Task: estimate the HISS result for CuCdAlS3 (Cm).
Answer: theoretical lowest direct band-gap energy E_dir 2.499 eV

Q: What does HSE12 give for KNaSmTaO₅(100) (P4/nmm) (5.7 Å thin film)?
A: The maximum local spin moment is 4.867 μ_B.

Task: estimate the MACE-MPA-0 (machine-learned potential) result for WPt₂Ni (I4/mmm).
Answer: volume per atom 14.4 Å³/atom

Task: estimate the HSEsol result for Ga₂S₂Te(010) (Cc) (6.9 Å thin film) (remark: doubtful: it includes the strain energy of another functional's geometry).
Answer: specific surface energy 0.55 J/m2

Q: What does HSE06+D3 give for an isolated sheet of silicon phosphide (SiP) (R3̄m) (3-layer)?
A: The theoretical E_gap is 1.67 eV.
As measured, bulk SiP (Cmc21) has a band gap of 1.71 eV.

Task: estimate the HSE06+D3 result for an isolated sheet of In₂SeS (Pmn2₁) (layer number N = 1).
Answer: VBM depth below vacuum 6.63 eV

Q: What does WC give for Cu at the Mg position in magnesium germanium phosphide (MgGeP₂) (I4̄2d) (substitution level 1/10) (remark: doubtful: it includes the strain energy of another functional's geometry)?
A: The energy of substitution is 1.66 eV.

Task: estimate the PBEsol result for LaBiO₃(010) (P2₁/c) (9.5 Å thin film).
Answer: specific surface energy 0.27 J/m2

Q: What does r²SCAN+rVV10 give for Co at the Hg position in zinc-blende mercury selenide (x_Co = 12.5%)?
A: The total spin moment per cell is 2.969 μ_B and the maximum local spin moment is 2.439 μ_B.

Q: What does HSE06 give for a neutral H interstitial in yttrium oxytelluride (Y₂O₂Te) (I4/mmm) (pure-element reservoirs, 25-atom supercell) (remark: doubtful: it includes the strain energy of another functional's geometry)?
A: The E_form is 1.46 eV.

Q: What does PBEsol give for Zr at the Pa position in fluorite protactinium dioxide (substitution level 1/8)?
A: The energy of substitution is 1.05 eV.

Q: What does r²SCAN give for K₂Al₂SeSTe₂ (C2)?
A: The volume per atom is 31.8 Å³/atom.

Q: What does HSE06 give for VRhNiZn (P4mm) (remark: doubtful: it includes the strain energy of another functional's geometry)?
A: The formation enthalpy is -0.31 eV atom⁻¹.

Q: What does PBEsol give for Ga₂Al₃P₅ (C2)?
A: The theoretical E_gap is 1.46 eV.

Task: estimate the r²SCAN result for LaYMg2Cd4 (P4/mmm).
Answer: Debye temperature derived from elastic moduli 239.3 K

Task: estimate the r²SCAN+D3(BJ) result for an isolated sheet of InSbSeTe₂ (R3̄m) (2-layer).
Answer: conduction band minimum below the vacuum level 4.25 eV

Q: What does r²SCAN+D4 give for neutral antisite Ga on the As sublattice (next to 1 Al and 3 Ga) in Ga₂Al₄As₃Sb₃ (P3m1) (48 atoms per supercell) (remark: doubtful: the moment doesn't fit the electron count, so bands are partly filled on this k-mesh)?
A: The total spin moment per cell is 1.6 μ_B and the maximum local spin moment is 0.258 μ_B.

Task: estimate the PBEsol result for Zn₃CdHg₄Te₈ (Cm).
Answer: average nearest-neighbor distance around Cd (CN = 4) 2.807 angstrom and average nearest-neighbor distance around Zn (CN = 4) 2.679 angstrom

Task: estimate the r²SCAN result for ZrIrGa₂ (Cmcm).
Answer: formation enthalpy -0.79 eV atom⁻¹

Q: What does HSEsol give for an isolated sheet of MoSeTe (Pnnm) (layer number N = 1)?
A: The conduction band minimum below the vacuum level is 3.59 eV.

Task: estimate the PBEsol result for CdSn₃Se₄(101̄0) (R3̄m) (6.0 Å thin film).
Answer: specific surface energy 0.38 J/m2

Q: What does HISS give for the (100) surface of barium trisulfide (BaS₃) (Aea2) (13.7 Å thin film)?
A: The theoretical lowest direct band-gap energy E_dir is 2.700 eV.
In the lab, BaS3 (P-421m) shows an optical gap of 2.6 eV (give or take 0.1, at room temperature, from a Tauc plot of transmittance, on a polycrystalline film).

Q: What does HSE06 give for NiTi(010) (Pnma) (6.1 Å thin film) (remark: doubtful: it includes the strain energy of another functional's geometry)?
A: The specific surface energy is 2.44 J/m2.

Q: What does r²SCAN give for lead dioxide (PbO₂) (C2/m)?
A: The closest atom–atom distance is 2.153 angstrom.

Q: What does HISS give for magnesium molybdate (MgMoO₄) (C2/c)?
A: The theoretical lowest direct band-gap energy E_dir is 5.423 eV.
Experimentally, MgMoO4 (C2/m) has an optical gap of 4.97 eV (the energy at which the edge's Urbach tails converge, from 100 to 500 K, by optical absorption, on a single crystal).

Q: What does r²SCAN give for the (10-10) surface of Sc4RhPd2Au (R-3m) (6.7 Å film)?
A: The vacuum work function is 3.38 eV.

Task: estimate the AM05 result for Ru at the Ti position in Heusler TiCu₂Al (substitution level 1/8).
Answer: density of electronic states g(E) within roughly 0.4 eV on either side of the Fermi level 0.546 states/eV per atom

Task: estimate the r²SCAN result for Sc at the Ca position in CaPtSiGe₂ (I4mm) (substitution level 1/5).
Answer: energy of substitution 0.82 eV

Q: What does optB86b-vdW give for Zr at the Hf position (9-fold site) in Hf₃Ni₂Ge₃ (Cmcm) (x_Zr = 16.7%)?
A: The density of electronic states g(E) within roughly 0.4 eV on either side of the Fermi level is 0.544 states/eV per atom.

Task: estimate the r²SCAN result for B substituting for Zn in Zn2SiO4 (I-42d) (1 in 12).
Answer: cell length a 6.920 angstrom, cell length c 6.432 angstrom, doped-site bond distance d_avg, averaged over the 4 nearest neighbours 1.515 angstrom and change in cell volume per atom -2.825 %

Task: estimate the r²SCAN result for W at the Al position in B2 nickel monoaluminide (substitution level 1/16).
Answer: density of electronic states g(E) within roughly 0.4 eV on either side of the Fermi level 0.505 states/eV per atom

Q: What does HISS give for La₂HfZrPt₂(001) (Ibam) (4.7 Å thin film)?
A: The vacuum work function is 2.71 eV.